First-principles data

## Cu₂SnS₃ (dicopper tin trisulfide) (Cc), (001) biaxial strain, ε = -1%
PET-MAD-S 1.6 (machine-learned potential) results
average volume per atom: 19.7 Å³/atom
measured: unstrained Cu2SnS3 (Cc): volume 20.11 Å³/atom (diffraction)

## MgZnO2 (P-3m1), +2.4% uniaxial strain along [11-20], other dimensions held
PET-MAD-S 1.6 (machine-learned potential) results
softest optical mode frequency at q = 0 (negative if unstable): 79.49 cm^-1

## Bh CoPt
SevenNet-l3i5 (machine-learned potential) results
c44: 59.29 GPa

## TiGe (P6₃/mmc), same cell size and shape as SnGe
PBE results
remark: doubtful
DOS near E_F (about ±0.2 eV): 0.592 states/eV per atom
average Fermi velocity: 2.453 10⁵ m/s

## In₃GaAl₂N₆ (P3m1), -0.8% uniaxial strain parallel to [112̄0]
PBE results
a: 3.362 Å
cell length c: 16.55 Å
ρ: 5.691 g cm⁻³
mean nearest-neighbour distance: 1.994 Å
minimum first-shell distance around Ga: 1.948 Å
d_max from Ga to its first coordination shell: 2.033 Å

## Sr₂HfPbO₆ (P4/mmm)
PBE results
softest optical mode frequency at q = 0 (negative if unstable): -87.24 cm^-1

## In₂Te₅ (diindium pentatelluride) (I4/m)
r2SCAN+D4 results
remark: without LO-TO splitting
top zone-centre optical mode: 194 cm^-1

## InGa₃Al₂N₆ (Cm), (010) biaxial strain, ε = -3%
PET-OMat-S (machine-learned potential) results
average volume per atom: 11.5 Å³/atom

## Sc2GaAlO6 (Cm), -1% uniaxial strain along [010]
r2SCAN results
E_strain: 1.041 meV/atom
axial stress under uniaxial loading (tensile positive): -3.054 GPa

## Li₂MnCl₄ (Fmmm), (001) biaxial strain, ε = -1.5%
PBE results
a: 7.156 Å
lattice constant b: 7.158 Å
cell length c: 10.64 Å
ρ: 2.566 g cm⁻³
mean nearest-neighbour distance: 2.515 Å
minimum first-shell distance around Li: 2.536 Å

## CaCN₂ (calcium carbodiimide) (R3̄m)
PBE results
average volume per atom: 14.9 Å³/atom
measured: volume 14.54 Å³/atom (diffraction)

## ordered Hf₀.₂₅Zr₀.₂₅Ti₀.₅O₂ (Pmm2)
LDA results
remark: doubtful: it includes the strain energy of another functional's geometry
formation energy: -3.66 eV atom⁻¹

## ordered Ba₀.₅Sr₀.₅ZrO₃ (Pmm2), -1.2% uniaxial strain parallel to [001]
rigid-ion Morse (force field) results
remark: doubtful
E_strain: 2.489 meV/atom
axial stress under uniaxial loading (tensile positive): -4.666 GPa

## CuS (cupric sulfide) (P4₂/mmc), -0.5% uniaxial strain parallel to [110]
LDA results
DOS near E_F (about ±0.2 eV): 0.359 states/eV per atom
average Fermi velocity: 6.702 10⁵ m/s
E_strain: -0.036 meV/atom
axial stress under uniaxial loading (tensile positive): 0.138 GPa

## ordered Ga₁.₅Al₀.₅NAs (P3m1)
r2SCAN+D3(BJ) results
DOS near E_F (about ±0.2 eV): 0.124 states/eV per atom

## TaS₂ (tantalum(IV) sulfide), 2D form
LDA results
DOS near E_F (about ±0.2 eV): 0.503 states/eV per atom

## PbGe₂Te₃ (Immm)
PBEsol results
conduction-band effective mass: 0.11 m_e

## Zn₂NI (P3m1)
r2SCAN+D4 results
average volume per atom: 19.6 Å³/atom

## ordered HgS₀.₅Te₀.₅ (P3m1)
SCAN results
formation energy: -0.12 eV atom⁻¹

## SiSn (R3m), -0.75% uniaxial strain along [11-20]
MACE-MPA-0 (machine-learned potential) results
E_strain: 0.285 meV/atom
axial stress under uniaxial loading (tensile positive): -0.443 GPa

## InBPAs (R3m)
PBEsol results
average volume per atom: 19.2 Å³/atom

## ordered Si₀.₁₂₅Ge₀.₈₇₅ (P4̄3m), (111) biaxial strain, ε = -1.6%
Tersoff (force field) results
average volume per atom: 21.7 Å³/atom

## ScHfCu₂ (P4/mmm), -0.5% uniaxial strain parallel to [100]
MACE-MPA-0 (machine-learned potential) results
remark: without LO-TO splitting
top zone-centre optical mode: 163 cm^-1

## Pb2TiVS6 (Pmm2)
PBEsol results
magnetization M: 0.10 μB per atom

## YSc2In2N5 (R-3m), +1% biaxial strain in the (11-20) plane, other dimensions held
PBEsol results
mean nearest-neighbour distance: 2.307 Å
minimum first-shell distance around N: 2.266 Å
d_max from N to its first coordination shell: 2.363 Å

## TiSnSe4, sheet, on the lattice of HfSnSe4
vdW-DF2 results
work function Φ: 6.19 eV

## Ga₂Ge₄O₁₁ (P1̄), same cell size and shape as In₂Ge₄O₁₁
r2SCAN+rVV10 results
conduction-band effective mass: 0.34 m_e

## ordered Cd₀.₅Zn₀.₅S (R3m), same cell size and shape as CdZnSe₂
PBEsol results
remark: without LO-TO splitting
top zone-centre optical mode: 265 cm^-1

## Hf2NTe (Pmm2)
PBE results
DOS near E_F (about ±0.2 eV): 0.478 states/eV per atom
average Fermi velocity: 3.645 10⁵ m/s

## ordered WSe₀.₅Te₁.₅ (Imm2), Imm2 chemical order, 36% hetero-pairs
rev-vdW-DF2 results
computed band gap: 0.81 eV

## Sr₂AlSbO₆ (Fm3̄m)
PBE+D4 results
remark: doubtful
directionally averaged hole effective mass (harmonic mean): 0.964 m_e

## NaMnBi (P4/nmm), +1.5% (110) biaxial strain, out-of-plane dimension fixed
PBE results
directionally averaged hole effective mass (harmonic mean): 0.242 m_e
largest on-site spin moment: 3.745 μ_B
E_strain: 1.905 meV/atom
average in-plane normal stress (+ tensile, − compressive): 0.866 GPa
measured: unstrained NaMnBi (PbFCl type, P4/nmm): ordered moment 4.58 μB (for Mn, extrapolated to 0 K)